Calculated properties

DFT-PBE run on Ti8BiO7 (space group Cmmm, orthorhombic) finished: unit cell dimension a = 7.853 angstrom, lattice parameter b = 16.92 angstrom, c-axis lattice parameter = 3.030 angstrom, crystallographic density Dx = 5.807 g cm⁻³, average nearest-neighbor distance = 2.076 angstrom, smallest first-neighbour distance of titanium = 1.981 angstrom
PBE+U run on Ba3VAlO6 (space group C2/c, monoclinic) finished: unit cell dimension a = 8.745 angstrom, lattice parameter b = 10.30 angstrom, c-axis lattice parameter = 7.766 angstrom, angle between the a and c axes of the conventional cell = 94.90 deg
DFT (LDA) run on FeCo2Ni (space group P4/mmm, tetragonal) finished: unit cell dimension a = 3.440 angstrom, c-axis lattice parameter = 3.435 angstrom, crystallographic density Dx = 9.498 g cm⁻³, average nearest-neighbor distance = 2.430 angstrom, smallest first-neighbour distance of iron = 2.430 angstrom, maximum distance from Fe to its first-shell neighbors = 2.432 angstrom
DFT-PBEsol run on AuCuSn2 (space group P-3m1, trigonal), -2.4% uniaxial strain along [0001] finished: unit cell dimension a = 4.261 angstrom, c-axis lattice parameter = 5.107 angstrom, crystallographic density Dx = 10.30 g cm⁻³, average nearest-neighbor distance = 2.638 angstrom, smallest first-neighbour distance of tin = 2.723 angstrom, maximum distance from Sn to its first-shell neighbors = 2.824 angstrom [experimental value: unstrained AuCuSn2 (P-3m1): a = 4.26, c = 5.269 Å (single crystal, X-ray diffraction)]
DFT-PBEsol run on CoNiGeSi (space group Pmn21) finished: unit cell dimension a = 3.211 angstrom, lattice parameter b = 5.258 angstrom, c-axis lattice parameter = 5.795 angstrom, crystallographic density Dx = 7.411 g cm⁻³, average nearest-neighbor distance = 2.282 angstrom
DFT-PBEsol run on Au2P3 (space group C2/m, monoclinic) finished: unit cell dimension a = 5.852 angstrom, lattice parameter b = 14.53 angstrom, c-axis lattice parameter = 4.678 angstrom, crystallographic density Dx = 8.621 g cm⁻³, average nearest-neighbor distance = 2.262 angstrom, angle between the a and c axes of the conventional cell = 109.5 deg [experimental value: a = 5.863, b = 14.439, c = 4.674 Å (X-ray diffraction, on the paper's own axes)]
DFT (r2SCAN) run on niobium indium carbide MAX phase (space group P6_3/mmc, hexagonal) finished: unit cell dimension a = 3.182 angstrom, c-axis lattice parameter = 14.44 angstrom, crystallographic density Dx = 8.197 g cm⁻³, average nearest-neighbor distance = 2.401 angstrom, smallest first-neighbour distance of indium = 3.040 angstrom, maximum distance from In to its first-shell neighbors = 3.182 angstrom [experimental value: a = 3.17 Å (MAX phase), density 8.3 g/cm³ (theoretical density from lattice parameters)]
DFT-PBEsol run on ordered Sn0.25Si0.25Ge0.5 (space group P6_3mc, hexagonal), +0.8% biaxial strain in the (0001) plane finished: unit cell dimension a = 4.156 angstrom, c-axis lattice parameter = 13.51 angstrom, crystallographic density Dx = 4.799 g cm⁻³, average nearest-neighbor distance = 2.487 angstrom, smallest first-neighbour distance of germanium = 2.430 angstrom, maximum distance from Ge to its first-shell neighbors = 2.637 angstrom
DFT-PBEsol run on MgZn3O4 (space group Pm-3m) finished: unit cell dimension a = 4.253 angstrom, crystallographic density Dx = 6.138 g cm⁻³, average nearest-neighbor distance = 2.127 angstrom
DFT-PBEsol run on TiAu2 (space group I4/mmm, tetragonal), +1.6% biaxial strain in the (001) plane finished: unit cell dimension a = 3.468 angstrom, c-axis lattice parameter = 8.356 angstrom, crystallographic density Dx = 14.60 g cm⁻³, average nearest-neighbor distance = 2.779 angstrom, lattice strain Δd/d0 of the (001) planes = -1.193 % [experimental value: unstrained TiAu2 (C11b, I4/mmm): a = 3.419, c = 8.514 Å]
DFT-PBE run on CdMg4S4Te (space group R3m, rhombohedral), -2% biaxial strain in the (0001) plane finished: unit cell dimension a = 4.074 angstrom, c-axis lattice parameter = 51.85 angstrom, crystallographic density Dx = 3.111 g cm⁻³, average nearest-neighbor distance = 2.505 angstrom, smallest first-neighbour distance of tellurium = 2.754 angstrom, maximum distance from Te to its first-shell neighbors = 2.806 angstrom
DFT-PBEsol run on La2TiGaO6 (space group P4/mmm, tetragonal), at 20 GPa finished: unit cell dimension a = 3.780 angstrom, c-axis lattice parameter = 7.568 angstrom, crystallographic density Dx = 7.545 g cm⁻³, average nearest-neighbor distance = 2.038 angstrom, smallest first-neighbour distance of titanium = 1.890 angstrom, maximum distance from Ti to its first-shell neighbors = 1.911 angstrom
DFT-PBE run on Cu2TlTe2 (space group I4/mmm, tetragonal) finished: unit cell dimension a = 4.031 angstrom, c-axis lattice parameter = 15.69 angstrom, crystallographic density Dx = 7.644 g cm⁻³, average nearest-neighbor distance = 2.834 angstrom, smallest first-neighbour distance of tellurium = 2.640 angstrom, maximum distance from Te to its first-shell neighbors = 2.640 angstrom [experimental value: c = 15.21 Å (single crystal, single-crystal X-ray diffraction)]
DFT-PBEsol run on InGa2AsSb2 (space group P3m1) finished: unit cell dimension a = 4.316 angstrom, c-axis lattice parameter = 10.62 angstrom, crystallographic density Dx = 5.551 g cm⁻³, average nearest-neighbor distance = 2.618 angstrom, smallest first-neighbour distance of arsenic = 2.587 angstrom, maximum distance from As to its first-shell neighbors = 2.624 angstrom
DFT-PBE run on GeSi7 (space group P-43m) finished: unit cell dimension a = 5.508 angstrom, crystallographic density Dx = 2.675 g cm⁻³, average nearest-neighbor distance = 2.380 angstrom, smallest first-neighbour distance of silicon = 2.375 angstrom, maximum distance from Si to its first-shell neighbors = 2.415 angstrom
DFT-PBE run on V5Ga3Al (space group P6_3/mcm, hexagonal) finished: unit cell dimension a = 7.566 angstrom, c-axis lattice parameter = 5.146 angstrom
DFT-PBE run on FePdSb6 (space group C2/m, monoclinic) finished: unit cell dimension a = 13.13 angstrom, lattice parameter b = 9.274 angstrom, c-axis lattice parameter = 9.313 angstrom, angle between the a and c axes of the conventional cell = 134.8 deg
DFT-PBE run on GaNbCGe (space group R3m, rhombohedral) finished: unit cell dimension a = 3.359 angstrom, c-axis lattice parameter = 21.37 angstrom, crystallographic density Dx = 5.899 g cm⁻³, average nearest-neighbor distance = 2.163 angstrom
DFT-PBE run on ordered Ba0.5Sr0.5F2 (space group P4/mmm, tetragonal) finished: unit cell dimension a = 4.270 angstrom, c-axis lattice parameter = 6.087 angstrom, crystallographic density Dx = 4.503 g cm⁻³, average nearest-neighbor distance = 2.592 angstrom
DFT-PBE run on BaMgC2O6 (space group R-3m, rhombohedral), +0.75% biaxial strain in the (10-10) plane finished: unit cell dimension a = 5.072 angstrom, c-axis lattice parameter = 17.00 angstrom, crystallographic density Dx = 3.684 g cm⁻³, average nearest-neighbor distance = 1.542 angstrom, smallest first-neighbour distance of barium = 2.973 angstrom, maximum distance from Ba to its first-shell neighbors = 3.342 angstrom [experimental value: unstrained BaMgC2O6 (norsethite): density 3.84 g/cm³ (calculated from X-ray cell); unstrained BaMgC2O6 (R-3m): a = 5.022, c = 16.77 Å (diffraction)]
DFT-PBE run on ordered Zr0.6Ti0.4O2 (space group I4/mmm, tetragonal), at 1.5 GPa finished: unit cell dimension a = 3.537 angstrom, c-axis lattice parameter = 25.03 angstrom, crystallographic density Dx = 5.612 g cm⁻³, average nearest-neighbor distance = 2.154 angstrom
DFT-PBEsol run on In2SbCl (space group R-3m, rhombohedral) finished: unit cell dimension a = 4.421 angstrom, c-axis lattice parameter = 20.19 angstrom, crystallographic density Dx = 5.638 g cm⁻³, average nearest-neighbor distance = 3.016 angstrom, smallest first-neighbour distance of antimony = 2.972 angstrom, maximum distance from Sb to its first-shell neighbors = 2.972 angstrom
DFT-PBEsol run on TiMoSi4 (space group Amm2, orthorhombic), +0.8% uniaxial strain along [100] finished: unit cell dimension a = 3.602 angstrom, lattice parameter b = 3.445 angstrom, c-axis lattice parameter = 13.38 angstrom, crystallographic density Dx = 5.122 g cm⁻³, average nearest-neighbor distance = 2.494 angstrom, smallest first-neighbour distance of silicon = 2.420 angstrom
DFT-PBEsol run on Cr3RuCN3 (space group P3m1, trigonal) finished: unit cell dimension a = 2.710 angstrom, c-axis lattice parameter = 10.51 angstrom, crystallographic density Dx = 7.728 g cm⁻³, average nearest-neighbor distance = 1.985 angstrom